HfSe3 (hafnium triselenide) (space group Cmcm), -0.5% biaxial strain parallel to (010) by HSE06+D3 → theoretical electronic band gap 0.85 eV; vs observed: unstrained HfSe3 (ZrSe3 type, P21/m): optical gap = 1.02 eV (diffuse reflectance spectroscopy)
C10H22Cl4Se2Sn (space group C2/c), external pressure of 0.5 GPa by HSE06+D3 → theoretical electronic band gap 4.00 eV
NaInO2 (sodium indate) (space group R-3m) by DFT-PBEsol → theoretical electronic band gap 1.99 eV; vs observed: band gap = 3.9 eV (powder)
ZnInAlSeTe3 (space group P1) by hybrid DFT (HSE06) → theoretical electronic band gap 1.91 eV
MnFe4Co3 (space group Pmm2) by hybrid DFT (HSE06) (remark: doubtful: it relaxed to a cell whose proportions differ from the given one's by over 8%) → theoretical electronic band gap 0.00 eV
Co3AgCu4 (space group Cm), [100]–[010] shear strain: +3.38% by DFT (r2SCAN) → theoretical electronic band gap 0.00 eV
Ta2WVSe8 (space group P3m1) by hybrid DFT (HSE06) → theoretical electronic band gap 0.00 eV
tetragonal perovskite potassium niobate, +2% biaxial strain parallel to (110) by LDA (VWN) → theoretical electronic band gap 1.52 eV
Ta2NbW5 (space group Cmmm) by DFT-PBEsol → theoretical electronic band gap 0.00 eV
Ba2SrTa2O8 (space group R-3m) by evGW0@PBEsol → theoretical electronic band gap 6.19 eV
Ba2MgS2Br2 (space group I4/mmm), +2.4% biaxial strain parallel to (001) by r2SCANh → theoretical electronic band gap 3.75 eV
YAlB2O6 (space group R-3) by hybrid DFT (HSE06) → theoretical electronic band gap 7.43 eV
C4H5N3O5 (space group P-1), -1.2% biaxial strain parallel to (001) by HSE06+D3(BJ) → theoretical electronic band gap 3.83 eV
Pb3Si13 (space group R3m) by hybrid DFT (HSE06) → theoretical electronic band gap 0.00 eV
scheelite calcium tungstate, (100) biaxial strain, ε∥ = +3%, ε⊥ = 0 by DFT-PBEsol → theoretical electronic band gap 4.00 eV
Ni7PtSn8 (space group P-3m1) by optB88-vdW → theoretical electronic band gap 0.00 eV
Pd8Ag (space group I4/mmm), (001) biaxial strain, ε∥ = +3.6%, ε⊥ = 0 by DFT (r2SCAN) → theoretical electronic band gap 0.00 eV
CuBC4N4 (copper(I) tetracyanoborate) (space group P-43m), -1% biaxial strain parallel to (110) by hybrid DFT (HSE06) → theoretical electronic band gap 4.80 eV
tetragonal CHN (space group I4mm) by rVV10 → theoretical electronic band gap 6.26 eV
MgCd3O4 (space group Pmmm), +1.5% biaxial strain parallel to (001) by HSE12s → theoretical electronic band gap 1.58 eV
Cd2Mg3S3Se2 (space group Imm2), -0.8% biaxial strain parallel to (010) by hybrid DFT (HSE06) → theoretical electronic band gap 2.81 eV
C18H12CuS12 (space group P-1) by HSE06+D3(BJ) → theoretical electronic band gap 0.00 eV
SnTiSe4 (space group P-42c), external pressure of 4.5 GPa by DFT-PBEsol → theoretical electronic band gap 0.00 eV
Zn3V2O8 (zinc orthovanadate) (space group R-3m), +2% biaxial strain parallel to (0001) by hybrid DFT (HSE06) → theoretical electronic band gap 4.56 eV; vs observed: unstrained Zn3V2O8 (Cmce): band gap = 2.96 eV (powder, UV-vis absorption edge with integrating sphere)